First-principles data

PBE0 gives orthorhombic AgLuPbF₆ (Imm2) a cell volume per atom of 15 Å³ per atom.
HSE gives orthorhombic bismuthyl fluoride (BiOF) (Pnma) a cell volume per atom of 15 Å³ per atom. Experiment gives BiOF (P4/nmm) a volume of 14.66 Å³/atom (diffraction).